Simulation summary

[BEEF-vdW] MgVPO₂F₈ [Cm, no. 8]: E_form = -2.7 eV/atom
[HSE06] Mo2N [Pmmn]: cell volume per atom = 12 Å^3/atom [lab value: Mo2N (I41/amd): volume 11.76 Å³/atom (diffraction)]
[PBEsol] ordered Sr₀.₈Ba₀.₂S [I4/mmm, no. 139]: cell volume per atom = 28 Å^3/atom
[TM] NbCoPdSi2 [I-4m2]: cell volume per atom = 14 Å^3/atom
[LDA] tantalum tungsten molybdenum phosphide TaWMo₂P₄ [Amm2, no. 38]: E_form = -0.8 eV/atom
[PBEsol on HSE06 bands+SOC] AlSiP [P3m1]: mobility of holes in the c direction at 300 K = 22.85 cm²/(V s), hole mobility parallel to the applied stress at 300 K = 22.85 cm²/(V s), average hole mobility perpendicular to the stress at 300 K = 195.5 cm²/(V s)
[r2SCAN] VNbMo₄ intermetallic [P-3m1, no. 164] (remark: without LO-TO splitting): ω_max(Γ) = 289 cm⁻¹
[PBEsol] K3NaTe4O10 [Pm] (remark: without LO-TO splitting): ω_max(Γ) = 801 cm⁻¹
[LDA] yttrium scandium sulfide YScS₂ [P4/mmm, no. 123]: B0 = 112 GPa
[PBEsol] β-Nb₂C: cell volume per atom = 14 Å^3/atom
[WC] barium aluminum bismuth oxide Ba₂AlBiO₆ [Fm-3m, no. 225]: cell volume per atom = 13 Å^3/atom
[r2SCAN] ordered MgS₀.₇₅Te₀.₂₅ [Cm, no. 8]: density = 2.649 g/cm^3, average nearest-neighbor distance = 2.495 angstrom, a-axis length = 15.18 angstrom, b-axis lattice constant = 4.170 angstrom, lattice parameter c = 7.186 angstrom, cell angle beta (conventional cell) = 117.8 degrees